Calculated properties

- 1T-TiS2 in P-3m1: HSE06+D3(BJ) theoretical widest gap near the Fermi level 0.413 eV, theoretical gap between filled and empty levels 0.413 eV; vs measured: optical gap = 0.7 eV (C6, 298 K, Ti1+xS2, x near 0)
- CaIrO3-type MgGeO3, Pt replacing Ge, 1 in 6: M05 theoretical widest gap near the Fermi level 5.595 eV, theoretical gap between filled and empty levels 5.595 eV; vs measured: undoped MgGeO3 (Pbca): optical gap = 5.68 eV (polycrystal, 295 K, diffuse reflectance)
- CuAu-ordered CuAlSe2, Ni replacing Cu, 1 in 8: HSE06+D3(BJ) (remark: doubtful) theoretical widest gap near the Fermi level 2.004 eV; vs measured: undoped CuAlSe2 (I-42d): band gap = 2.7 eV
- Ge2PtSe2Te2, Ga replacing Ge in a sheet, 1 in 10: N12-SX theoretical widest gap near the Fermi level 1.019 eV, largest spin moment on one atom 0.110 μB
- MgBeSi2P4 in I-4, tetragonal, Sn replacing Si (site 2 of 2), 1 in 10: r2SCAN theoretical widest gap near the Fermi level 1.559 eV, theoretical gap between filled and empty levels 1.559 eV
- Pb4Sn3S6Se in Cm, monoclinic: HSE06 theoretical widest gap near the Fermi level 0.694 eV, theoretical gap between filled and empty levels 0.694 eV
- B-Ta2O5, Cd replacing Ta, 1 in 8: HSE06 theoretical widest gap near the Fermi level 2.162 eV, theoretical gap between filled and empty levels 2.162 eV, net spin moment of the cell 3 μB, largest spin moment on one atom 1.124 μB; vs measured: Ta2O5 (phase not stated): band gap = 4.0 eV (n-type)
- ordered CdS0.6Se0.4 in C2, monoclinic: RS-DDH theoretical widest gap near the Fermi level 1.956 eV, theoretical gap between filled and empty levels 1.956 eV
- MnZnTi2O6 in R3, Cd substituting for Zn, 1 in 4: optPBE-vdW theoretical widest gap near the Fermi level 1.204 eV, theoretical gap between filled and empty levels 1.204 eV
- AlNbO4 in F-43m, P substituting for O, 1 in 16: HSE06 (remark: doubtful) theoretical widest gap near the Fermi level 2.335 eV
- scheelite-type HfGeO4, Pd replacing Hf, 1 in 8: GW (G0W0 from r2SCAN) (remark: doubtful) theoretical widest gap near the Fermi level 2.791 eV
- bixbyite In2O3, Rh replacing In (site 1 of 2), 1 in 16: evGW0@r2SCAN theoretical widest gap near the Fermi level 1.270 eV, theoretical gap between filled and empty levels 0.963 eV; vs measured: undoped In2O3 (cubic, Ia-3): band gap = 2.8 eV
- Ca4N2Se in Cmcm, P substituting for Se, 1 in 4: PBEsol theoretical widest gap near the Fermi level 0.769 eV, theoretical gap between filled and empty levels 0.000 eV
- Ti4Pt4GeSi3 in I-42m, tetragonal: HSE06 theoretical widest gap near the Fermi level 1.676 eV, theoretical gap between filled and empty levels 1.676 eV
- Cr2TiO4 in C2/c: HSE06 theoretical widest gap near the Fermi level 2.950 eV, theoretical gap between filled and empty levels 2.950 eV, largest spin moment on one atom 3.169 μB
- Sc3InAl2N6 in Pm: GW (G0W0 from r2SCAN) theoretical widest gap near the Fermi level 2.492 eV, theoretical gap between filled and empty levels 2.492 eV
- wurtzite MgTe, Ti replacing Mg, 1 in 24: HSE06 (remark: doubtful) theoretical widest gap near the Fermi level 2.400 eV; vs measured: undoped MgTe (β, wurtzite, P63mc): band gap = 3.49 eV (direct)
- GeBiTe3 in P-31m, P substituting for Te, 1 in 18: r2SCAN+D3(BJ)-ATM theoretical widest gap near the Fermi level 0.624 eV, theoretical gap between filled and empty levels 0.000 eV
- FrSnBr3 in Pm-3m, cubic: DD-r2SCANH theoretical widest gap near the Fermi level 1.604 eV, theoretical gap between filled and empty levels 1.604 eV
- CdI2 in P-3m1, trigonal: LDA theoretical widest gap near the Fermi level 2.236 eV, theoretical gap between filled and empty levels 2.236 eV; vs measured: CdI2 (phase not stated): band gap = 3.48 eV
- Ba4BiI5 in Immm, neutral Ba vacancy (7-fold site), 30-atom cell: HSE06 theoretical widest gap near the Fermi level 0.963 eV, theoretical gap between filled and empty levels 0.000 eV, net spin moment of the cell 2 μB, largest spin moment on one atom 0.586 μB
- KZn4P3 in R-3m, rhombohedral, Se replacing P (6-fold site), 1 in 12: HSE06 theoretical widest gap near the Fermi level 0.862 eV, theoretical gap between filled and empty levels 0.000 eV
- ZrSnSe2S2 in P-4, tetragonal: LDA theoretical widest gap near the Fermi level 0.942 eV, theoretical gap between filled and empty levels 0.942 eV
- MgLa2VO6 in R-3, rhombohedral, neutral vanadium-on-La antisite defect, 30-atom cell: LDA theoretical widest gap near the Fermi level 1.570 eV, theoretical gap between filled and empty levels 0.000 eV